Calculated properties

Q: What does HSE06 give for MgCuAs (11-20) (P63mc) (8.2 Å thick film)?
A: The ionization energy is 4.09 eV.

Task: estimate the GGA-PBEsol result for ScAgGa (P63/mmc).
Answer: bulk modulus B_0 94 GPa

Q: What does WC give for CsBaIrH6 (110) (F-43m) (5.8 Å thick film) (remark: doubtful: it includes the strain energy of another functional's geometry)?
A: The surface energy is 0.18 J/m^2.

Q: What does r2SCAN+rVV10 give for Co2AlSi (Fm-3m)?
A: The D(E) averaged from about 0.4 eV below to about 0.4 eV above E_F is 0.280 states/eV per atom, the spin polarisation of the electronic states near the Fermi level is 54.86 % and the maximum local spin moment is 0.732 μB.

Task: estimate the rev-vdW-DF2 result for a zirconium-for-titanium substitution in TiV5W2 (I4/mmm) (1/4 substitution) (remark: doubtful: it includes the strain energy of another functional's geometry).
Answer: substitution energy E_sub 0.71 eV

Q: What does HSE06 give for NbNiPt (Pmmn)?
A: The D(E) averaged from about 0.4 eV below to about 0.4 eV above E_F is 0.461 states/eV per atom.

Q: What does GGA-PBEsol give for Rh2Sn (Pnma)?
A: The mean atomic volume is 15.5 Å³ per atom.
When it is measured, the volume is 15.94 Å³/atom (diffraction).

Task: estimate the GGA-PBEsol result for a silver-for-calcium substitution in reznitskyite (CaMgVO4F) (1/4 substitution).
Answer: net spin magnetisation per cell 1 μB and maximum local spin moment 0.444 μB

Q: What does SG4 give for CaNbIr2Al (100) (I-4m2) (8.3 Å thick film)?
A: The electron work function is 3.72 eV.

Task: estimate the MACE-MPA-0 (machine-learned potential) result for Lu substituting for Ho in Ho2CN2O2 (P-3m1) (1 in 8).
Answer: substitution energy E_sub -0.20 eV

Q: What does HSEsol give for a zinc-for-iron substitution (site 2 of 5) in Fe5Co (P-3m1) (with 10% zinc)?
A: The spin polarisation of the electronic states near the Fermi level is -57.95 %, the net spin magnetisation per cell is 29.82 μB and the maximum local spin moment is 3.070 μB.

Task: estimate the PET-OMat-S (machine-learned potential) result for Ni9Ga3B2C (P-3m1) (remark: doubtful: the cell and its end members may not have kept one structure).
Answer: mixing enthalpy with respect to Pm-3m Ni3GaC and Pm-3m Ni3GaB 0.960 meV atom⁻¹

Q: What does r²SCAN give for a neutral selenium monovacancy (site 2 of 2) in FeCo2NiSe6 (R3) (30-atom supercell)?
A: The average outward relaxation of the first-neighbor shell around the defect is 0.058 Å and the maximum change in position of a host atom is 0.162 Å.

Task: estimate the LAK result for AgSnCl3 (R-3) (remark: doubtful: it includes the strain energy of another functional's geometry).
Answer: formation energy -1.07 eV atom⁻¹

Q: What does GGA-PBEsol give for a neutral K-on-Rb antisite in RbKAgP (P21/m) (32-atom cell, from the pure elements)?
A: The energy of formation is -0.05 eV.

Task: estimate the LDA result for a neutral Mo vacancy in D022 MoNi3 (I4/mmm) (36-atom cell, Mo-rich) (remark: doubtful: it includes the strain energy of another functional's geometry).
Answer: energy of formation 2.26 eV

Task: estimate the PBEsol+D3(BJ) result for AgIBr2 (100) (C2/m) (11.0 Å thick film).
Answer: E_vac − E_CBM 5.29 eV

Q: What does LDA give for a nanosheet of KPb2C2O6F (P63/mmc) (2-layer slab)?
A: The E_vac − E_CBM is 2.53 eV.

Q: What does GGA-PBEsol give for neutral selenium on the cadmium site (site 1 of 2) in Cd3SnSe4 (P4/mmm) (32-atom supercell)?
A: The D(E) averaged from about 0.4 eV below to about 0.4 eV above E_F is 0.189 states/eV per atom.

Task: estimate the MS0 result for VPdTe4 (Cm).
Answer: calculated bandgap energy 0.00 eV

Q: What does SevenNet-0 (machine-learned potential) give for ZrV2Ru3 (P4/mmm)?
A: The elastic modulus C44 is 34.94 GPa, the ν (Hill average) is 0.415, the longitudinal sound velocity v_l (polycrystalline) is 5.307 km/s, the transverse acoustic velocity v_T in polycrystalline form is 2.020 km/s and the θ_D from elastic constants is 276.4 K.

Q: What does HSE06 give for MgRu2Sn2 (P4/mbm) (remark: doubtful: it includes the strain energy of another functional's geometry)?
A: The formation energy is -0.25 eV atom⁻¹.

Q: What does r²SCAN give for Ca2Ir2Ni (100) (Immm) (6.5 Å thick film)?
A: The surface energy is 1.50 J/m^2.

Q: What does AM05 give for Hf2CoSn (P21/m)?
A: The D(E) averaged from about 0.4 eV below to about 0.4 eV above E_F is 0.805 states/eV per atom.